Computed values

formula, symmetry, case, method, remark, result, observed
Ba2Sc4HfZrO12, #6, at 4 GPa, hybrid DFT (HSE06), -, "calculated direct gap Eg,dir 5.332 eV", -
ZnO, -, under uniaxial strain of -0.8% in the [1-100] direction, r2SCAN+D3(BJ)-ATM, -, lowest Γ-point phonon frequency excluding acoustic modes (imaginary reported as negative) 89.99 cm^-1, -
Al, Fm-3m, -2.4% biaxial strain in the (110) plane, MEAM (force field), -, strain energy 7.303 meV atom⁻¹; average in-plane stress (σxx + σyy)/2 (tensile > 0) -2.961 GPa, -
VNbO4, #47, -, SevenNet-l3i5 (machine-learned potential), without LO-TO splitting, highest phonon wavenumber at q = 0 (without LO–TO splitting) 713 cm^-1, -
LiRhO2, R-3m, on the lattice of LiCoO2, MACE-MPA-0 (machine-learned potential), -, stiffness matrix element C44 95.65 GPa; Poisson's ratio νH in the Hill approximation 0.367; polycrystalline longitudinal sound velocity 6.924 km/s; vt (polycrystal) 3.171 km/s; Debye temperature derived from elastic moduli 521.4 K, -
CdZnSeTe, #160, -1.2% (10-10) biaxial strain, Stillinger-Weber (force field), -, lowest Γ-point phonon frequency excluding acoustic modes (imaginary reported as negative) 68.78 cm^-1, -
Ga3AlSb4, P3m1, -, DFT (r2SCAN), doubtful: it includes the strain energy of another functional's geometry, E_form -0.24 eV atom⁻¹, -
LaAgOS, I-4m2, -, DFT (PBE), -, atomic volume 20.6 Å³ per atom, LaAgOS (P4/nmm): volume = 18.74 Å³/atom (diffraction)